Computed values

HSE06+D3 gives C₁₄H₁₈Ag₂Cl₄N₂ (C2/m) (-1.5% biaxial strain in the (001) plane) a lattice constant a of 17.48 angstrom, a unit cell dimension b of 6.700 angstrom, a lattice parameter c of 8.195 angstrom, a theoretical density of 2.101 g/cc, a ⟨dNN⟩ of 1.302 angstrom and a shortest N–neighbor distance in the first coordination shell of 1.345 angstrom.

rVV10 predicts that ZrSPo (Pnma) (+1% uniaxial strain along [100]) has a strain energy Es of 0.628 meV/atom and a uniaxial normal stress (compression negative) of 0.701 GPa.

r2SCAN gives Cu4In4Se7S (Imm2) (-1.2% uniaxial strain along [010]) a longest In–X distance (X = first-shell neighbor) of 2.616 angstrom and an average transverse strain of 0.384 %.

LAK gives Au₂Cu (Fmmm) (I4mm order) (remark: doubtful: it includes the strain energy of another functional's geometry) an energy difference ΔE with respect to the I4/mmm ordered configuration of -0.243 meV/atom.

TASK predicts that NiZrGeAs (P4/nmm) (at 8 GPa) has a theoretical bandgap of 0.00 eV.

WC predicts that BaSe (P63/mmc) has a hole conductivity effective mass (directional harmonic mean) of 0.452 m₀.

HISS predicts that MgWMn2B4 (Pmmm) has a bulk modulus B0 of 223 GPa.

MS0 gives WCrIr₆ (P4/mmm) a density of states within about 0.2 eV of the Fermi energy of 0.515 states/eV per atom, a spin polarisation of the electronic states near the Fermi level of 35.50 % and a maximum site-projected spin moment of 2.331 μB.

LDA predicts that MgHg₅SeTe₅ (P3m1) (-2.25% uniaxial strain along [1-100]) has a mean atomic volume of 32.1 Å³ per atom.

HSEsol gives BaRuPF (P4/nmm) (+2% uniaxial strain along [100]) a density of states within about 0.2 eV of the Fermi energy of 0.130 states/eV per atom.

HSE06+D3 predicts that C₆H₁₀N₄O (P1̄) (at 1 GPa) (remark: doubtful) has an electron band mass of 3.45 m₀.

optB88-vdW gives MoSTe (P6₃mc) a mean atomic volume of 22.1 Å³ per atom.

HSE06+D3 gives C₇H₆N₂ (P2₁) (at 1.5 GPa) a theoretical minimum vertical band gap of 4.450 eV.

r2SCAN gives a free-standing 2D crystal of Bi₂Te₃ a valence band maximum below the vacuum level of 5.48 eV.

TASK gives Zn3In2Se6 (R3) a theoretical bandgap of 2.16 eV.

SevenNet-l3i5 (machine-learned potential) predicts that BaSrPt2O6 (P3m1) (remark: without LO-TO splitting) has a highest phonon wavenumber at q = 0 (without LO–TO splitting) of 680 cm^-1.

RPA@r2SCAN predicts that Y₄NO₃ (Pm3̄m) has an E_f of -2.79 eV per atom.

PBEsol gives Hf₆PtAl₂ (P6̄2m) (+1.6% uniaxial strain along [1-100]) a mean atomic volume of 19.8 Å³ per atom.

HSE06 predicts that ordered Ga₀.₁₂₅Al₀.₈₇₅P₀.₂₅As₀.₇₅ (Pm) (+1% biaxial strain in the (100) plane) has a theoretical minimum vertical band gap of 2.022 eV, a strain energy Es of 1.828 meV/atom and a mean in-plane normal stress in the tension-positive convention of 1.428 GPa.

r2SCAN gives VRh₃ (Pm3̄m) (-1.6% biaxial strain in the (001) plane) a ⟨vF⟩ of 5.133 10⁵ m/s, a strain energy Es of 10.62 meV/atom and a mean in-plane normal stress in the tension-positive convention of -8.143 GPa.

r2SCAN gives ordered InAs₀.₅P₀.₅ (Imma) an E_f of -0.11 eV per atom.

rMS-RPBEl predicts that Sr3PtAl2InSn2 (Amm2) (remark: doubtful: it includes the strain energy of another functional's geometry) has an E_f of -0.55 eV per atom.

PBEsol predicts that Co2Pt2Ni3 (C2/m) (+0.8% uniaxial strain along [010]) has a total magnetic moment per atom of 0.90 μB per atom.

In experiments on C4H6N4O3S2 (P-1), the volume is 10.81 Å³/atom (100 K, diffraction). HSE06+D3(BJ) gives C₄H₆N₄O₃S₂ (P1̄) a mean atomic volume of 10.7 Å³ per atom.

Experiment gives unstrained Ge (diamond, Fd-3m) a refractive index of 4 (300 K). HSE06 predicts that ST12 Ge (+3% biaxial strain in the (100) plane) has a reflectivity at 589 nm of 55.46 %, a refractive index n (λ = 589 nm) of 5.769, an extinction coefficient at 589 nm of 2.447, a refractive index n (λ = 193 nm) of 1.001 and an extinction coefficient at 193 nm of 2.584.

r2SCAN gives FeAlSi₂ (Cmcm) (+4.5% uniaxial strain along [001], other dimensions held) a density of states within about 0.2 eV of the Fermi energy of 0.351 states/eV per atom, a strain energy Es of 22.45 meV/atom and a uniaxial normal stress (compression negative) of 12.11 GPa.

SevenNet-0 (machine-learned potential) predicts that FeCo₃Ni₂ (Cmmm) has an isotropic shear modulus μ (Hill approximation) of 52.87 GPa, an E_VRH of 141.2 GPa, a νH of 0.335, a longitudinal sound speed in the polycrystalline material of 4.899 km s⁻¹, a transverse acoustic velocity vT in polycrystalline form of 2.440 km s⁻¹ and a θD from the mean sound velocity of 367.5 K.

LAK predicts that SrPbMgH₆ (P3m1) has a hole conductivity effective mass (directional harmonic mean) of 0.698 m₀.

HSE06 gives ordered Ag₂Si₀.₅Ge₀.₅S₃ (P1) (+1% uniaxial strain along [100]) a theoretical minimum vertical band gap of 1.967 eV.

PBEsol gives LaO₂ (Fm3̄m) (remark: doubtful: the cell is unstable against strain in DFT) an isotropic shear modulus μ (Hill approximation) of 23.46 GPa, an E_VRH of 66.27 GPa, a stiffness matrix element C11 of 133.5 GPa, a stiffness matrix element C12 of 121.8 GPa, a stiffness matrix element C44 of 53.42 GPa and a νH of 0.412.

MACE-MPA-0 (machine-learned potential) predicts that NbSn₂S₆ (C2/m) (remark: doubtful: it includes the strain energy of another functional's geometry) has an E_f of -0.53 eV per atom.

r2SCAN gives naldrettite (Pd₂Sb) a density of states within about 0.4 eV of the Fermi energy of 0.287 states/eV per atom, an isotropic shear modulus μ (Hill approximation) of 41.27 GPa, an E_VRH of 112.5 GPa, a νH of 0.363, a longitudinal sound speed in the polycrystalline material of 4.272 km s⁻¹ and a transverse acoustic velocity vT in polycrystalline form of 1.980 km s⁻¹.